CsErZnTe$_3$ (cesium erbium zinc telluride) (space group No. 63) / HSE06 (remark: 4f levels left out) / calculated minimum direct energy gap: 2.14 eV / calculated band gap including spin-orbit coupling: 1.91 eV; vs experimental value: band gap = 2.12 eV (approximate value)
AgSbSe (space group No. 62) / r²SCANh / calculated minimum direct energy gap: 0.65 eV / ρ: 5.80 g/cm^3 / decomposition energy ΔE$_d$ (compound minus competing phases): 16 meV/atom
CdSnSbAs (space group Cc) / HSE06 / calculated minimum direct energy gap: 0.17 eV / calculated band gap including spin-orbit coupling: 0.00 eV
GaAl(PO4)2 (space group C2) / HSE06 / calculated minimum direct energy gap: 6.97 eV
LiNbN$_2$ (lithium niobium nitride) (space group No. 62) / HSE06 / calculated minimum direct energy gap: 2.22 eV / calculated band gap including spin-orbit coupling: 2.01 eV
CsNdO$_2$ (cesium neodymium oxide) (space group No. 194) / HSE06 (remark: 4f levels left out) / calculated minimum direct energy gap: 4.31 eV / calculated band gap including spin-orbit coupling: 4.20 eV
TiSn4O10 (space group P-1) / HSE06 / calculated minimum direct energy gap: 3.70 eV / calculated band gap including spin-orbit coupling: 3.71 eV
Ba$_8$Ti$_3$Nb$_4$O$_{24}$ (barium titanium niobium oxide) (space group No. 156) / HSE06 / calculated minimum direct energy gap: 3.57 eV / calculated band gap including spin-orbit coupling: 3.56 eV
AgCd2AlTe4 (space group I-42m) / HSE06 / calculated minimum direct energy gap: 1.83 eV
Bi$_3$InO$_6$ (bismuth indium oxide) (space group No. 36) / HSE06 / calculated minimum direct energy gap: 3.21 eV
α-Zn2P2O7 (space group C2/c) / HSE06 / calculated minimum direct energy gap: 6.10 eV
α-CdP$_2$ / HSE06 / calculated minimum direct energy gap: 2.43 eV; vs experimental value: CdP2 (P43212): band gap = 2.06 eV (single crystal, 300 K)
Ge$_3$TeSe$_2$ (space group No. 156) / HSE06 / calculated minimum direct energy gap: 0.77 eV
Sr$_3$O(CO$_4$) (space group No. 140) / r2SCAN / calculated minimum direct energy gap: 5.47 eV
thortveitite-type Sc$_2$Ge$_2$O$_7$ / HSEsol / calculated minimum direct energy gap: 6.46 eV / ρ: 4.30 g/cm^3 / decomposition energy ΔE$_d$ (compound minus competing phases): 17 meV/atom
zinc-blende GaSb / HSE06 / calculated minimum direct energy gap: 0.75 eV / calculated band gap including spin-orbit coupling: 0.51 eV / ρ: 5.50 g/cm^3 / decomposition energy ΔE$_d$ (compound minus competing phases): -252 meV/atom; vs experimental value: band gap = 0.72 eV (sphalerite, at Γ), band gap = 0.72 eV (cubic, 300 K), density = 5.619 g/cm³ (sphalerite)
ZnGeF6 (space group R-3) / HSE06 / calculated minimum direct energy gap: 7.31 eV
RbNdZnSe$_3$ (rubidium neodymium zinc selenide) (space group No. 63) / HSE06 (remark: 4f levels left out) / calculated minimum direct energy gap: 2.88 eV / calculated band gap including spin-orbit coupling: 2.79 eV
Ba3IrO5 (space group Immm) / HSE06 / calculated minimum direct energy gap: 1.33 eV
Ca$_5$In$_2$Sb$_6$ (calcium indium antimonide) (space group No. 55) / HSE06+D3 / calculated minimum direct energy gap: 0.58 eV / calculated band gap including spin-orbit coupling: 0.47 eV / ρ: 5.18 g/cm^3 / decomposition energy ΔE$_d$ (compound minus competing phases): -17 meV/atom; vs experimental value: optical gap = 0.64 eV (Ca5Ga2As6 type, optical absorption), density = 4.9 g/cm³ (theoretical density from unit cell)
La$_3$NbO$_7$ (lanthanum niobium oxide) (space group No. 63) / HSE06 / calculated minimum direct energy gap: 4.60 eV / ρ: 6.30 g/cm^3 / decomposition energy ΔE$_d$ (compound minus competing phases): 6 meV/atom
RhSiS$_3$ (space group No. 148) / HSE06 / calculated minimum direct energy gap: 1.80 eV
Na$_2$TeO$_4$ (space group No. 60) / HSE06 / calculated minimum direct energy gap: 3.89 eV
LaBi$_3$Ni$_4$O$_{12}$ (lanthanum bismuth nickel oxide) (space group No. 1) / r²SCANh / calculated minimum direct energy gap: 1.69 eV / ρ: 8.50 g/cm^3 / decomposition energy ΔE$_d$ (compound minus competing phases): 46 meV/atom
GeSb$_4$Se$_7$ (space group No. 164) / HSE06 / calculated minimum direct energy gap: 0.44 eV / calculated band gap including spin-orbit coupling: 0.33 eV
BaCu$_2$SnS$_4$ (barium copper tin sulfide) (space group No. 152) / HSE06 / calculated minimum direct energy gap: 1.79 eV / calculated band gap including spin-orbit coupling: 1.76 eV / ρ: 4.53 g/cm^3 / decomposition energy ΔE$_d$ (compound minus competing phases): -43 meV/atom; vs experimental value: band gap = 1.96 eV (powder), band gap = 1.88 eV (UV-vis diffuse reflectance); BaCu2SnS4 (trigonal, P31): density = 4.532 g/cm³ (directly measured density)
CuCdAlS$_3$ (copper cadmium aluminum sulfide) (space group No. 8) / HSE06 / calculated minimum direct energy gap: 1.97 eV / calculated band gap including spin-orbit coupling: 1.97 eV
RbGd$_2$CuSe$_4$ (rubidium gadolinium copper selenide) (space group No. 63) / HSE06 / calculated minimum direct energy gap: 1.90 eV / calculated band gap including spin-orbit coupling: 1.70 eV
IrSi3P3 (space group P1) / HSE06 / calculated minimum direct energy gap: 2.08 eV / calculated band gap including spin-orbit coupling: 1.47 eV; vs experimental value: IrSi3P3 (Cm): smallest direct gap = 1.8 eV (powder, diffuse reflectance)
rhombohedral As$_2$Te$_3$ / HSE06 / calculated minimum direct energy gap: 0.56 eV; vs experimental value: As2Te3 (monoclinic, C2/m): band gap = 1.0 eV (0 K)
Ca$_2$AlO$_3$Br (space group No. 129) / HSE06 / calculated minimum direct energy gap: 6.21 eV / calculated band gap including spin-orbit coupling: 5.65 eV / ρ: 3.60 g/cm^3 / decomposition energy ΔE$_d$ (compound minus competing phases): 28 meV/atom
LaVN$_3$ (lanthanum vanadium nitride) (space group No. 1) / HSE06 / calculated minimum direct energy gap: 2.02 eV / calculated band gap including spin-orbit coupling: 1.61 eV